| crystal | symmetry | system | theory | remark | result | observed |
|---|---|---|---|---|---|---|
| CsGdCdSe₃ | Cmcm | - | BEEF-vdW | in its own antiferromagnetic order | magnetization M 0.00 μB per atom | - |
| Cs₂HfF₆ | P-3m1 | - | HSE06+D3 | the highest of several in any direction | zone-centre longitudinal optic mode frequency 536 cm⁻¹ | - |
| lacunar spinel GaV₄Se₈ | F-43m | - | GGA-PBE | - | heat of formation -0.74 eV per atom | - |
| NaGe₃P₃ | Pmc2₁ | at the r2SCAN geometry | HLE17 | - | theoretical band gap 1.67 eV | optical gap = 2.06 eV (at an unstated temperature, by diffuse reflectance) |
| NaCl-type CaTe | - | - | LAK | - | mean atomic volume 33.6 Å3/atom | volume = 31.93 Å³/atom (diffraction) |
| spinel CdCr₂Se₄ | - | at the r2SCAN geometry | HSE06 | on the structure from r²SCAN, of the electrons alone, at long wavelengths | refractive index 2.96; birefringence δ 0.000 | refractive index = 3.02 (spinel, 298 K) |
| rock-salt LiCl | - | - | revPBE | - | heat of formation -1.76 eV per atom | formation enthalpy = -408.3 kJ/mol, or -2.116 eV per atom (at 298 K) |
| pyrite-type ZnS₂ | - | - | GGA-PBE | - | heat of formation -0.37 eV per atom | - |